Simulation summary

In experiments on MnSb2O6 (P-31m), the saturation moment per atom is 0.5444 μB (powder, in a saturating field, 2.4 K, pulsed-field magnetisation up to 25 T). We ran r2SCAN+U on MnSb2O6 [P-31m] and found that its net spin moment is 0.0 μB/atom. We ran r2SCAN+D4 on PNF<sub>2</sub> [Cmc2<sub>1</sub>, #36] and found that its net spin moment is 0.0 μB/atom. When CdBeGeSe<sub>4</sub> [I-4, #82] is calculated with r2SCAN+rVV10, the net spin moment is 0.0 μB/atom. We ran r2SCAN+rVV10 on BiThN [P4/nmm] and found that its net spin moment is 0.0 μB/atom. When Ba<sub>3</sub>O<sub>2</sub>Te [I4/mmm, #139] is calculated with DFT-r2SCAN, the net spin moment is 0.0 μB/atom. When zinc nitrate [R-3, #148] is calculated with r2SCAN+rVV10, the net spin moment is 0.0 μB/atom. We ran r2SCAN+rVV10 on KSc2Cu3P4 [P3m1] and found that its net spin moment is 0.0 μB/atom. We ran DFT-r2SCAN on intermetallic Mg<sub>2</sub>In [Pnma, #62] and found that its net spin moment is 0.0 μB/atom.